Calculated properties

DFT-r2SCAN gives Pa2Ru2Sn in Cmmm a magnetic moment of 0.00 μB/atom. DFT-PBE predicts that CoCl2 (cobalt(II) chloride) in P42/mnm has a volume of 20.0 Å³/atom. As measured, CoCl2 (R-3m) has a volume of 21.09 Å³/atom (diffraction). DFT-r2SCAN gives BaSrZr2O3N2 in P4/nmm a calculated band gap of 1.96 eV. DFT-r2SCAN predicts that LiPb2NbO5 in P4mm has a calculated band gap of 2.34 eV. DFT-PBEsol predicts that CoOsIr2 in P-3m1 has a largest atomic moment of 1.55 μB, a magnetisation of 0.00 T, a size of the spin polarisation at Fermi level of 0.0 % and a lead of parallel spins over the best other order of -35 meV per magnetic atom. PBE force theorem, Monte Carlo predicts that Co5H in P-1 (transition: Curie) has a Curie temperature by the force theorem of 1271 K. DFT-r2SCAN predicts that Na3SbS4 in Pban has a formation energy of -0.80 eV/atom. DFT-PBE gives ScWB4 in Immm a magnetic moment of 0.00 μB/atom. rev-vdW-DF2 predicts that PbICl in Pnma has a volume of 30.2 Å³/atom. DFT-HSE06 predicts that Li2PdO2 in Immm has a magnetic moment of 0.00 μB/atom. DFT-r2SCAN gives BaPo in P63/mmc (no spin) a volume of 57.4 Å³/atom. DFT-r2SCAN predicts that Nb3In in P4/mmm has a magnetic moment of 0.00 μB/atom. DFT-r2SCAN predicts that TiZn in Fd-3m has a bulk modulus of 104 GPa. DFT-r2SCAN gives NbCo2IrH in P42/mmc a magnetic moment of 0.19 μB/atom. DFT-r2SCAN gives Na2PbSnO4 in P2/c a density of 6.40 g/cm³, an energy above competing phases of 128 meV/atom and a cohesive energy of 4.08 eV/atom. r2SCAN+rVV10 gives Sr2NCl (strontium nitride chloride) in R-3m a magnetic moment of 0.00 μB/atom. DFT-PBE predicts that BeB5P3 in P-42m has a bulk modulus of 169 GPa. DFT (LDA) gives BaCu2Sn2 in C2/m (compare: mixture) a volume in LDA of 22.39 Å³ per atom and a formation energy in LDA of -0.387 eV per atom. DFT-HSE06 gives TlCuZnS2 in I-4m2 a calculated least direct gap of 1.92 eV. DFT-r2SCAN predicts that Eu2CdPb in Fm-3m has a magnetic moment of 3.52 μB/atom. DFT-PBE gives Cs2TlCuF6 in Fm-3m a density of 5.61 g/cm³, an energy above competing phases of 40 meV/atom and a cohesive energy of 3.51 eV/atom. DFT-r2SCAN predicts that ReCo2 in Fd-3m has a formation energy of 0.07 eV/atom. r2SCAN+rVV10 predicts that Ba2SbCl in P21/c has a density of 4.58 g/cm³, an energy above competing phases of 52 meV/atom and a cohesive energy of 4.09 eV/atom. DFT-r2SCAN predicts that LiCa2Ga in Pmma has a formation energy of -0.23 eV/atom.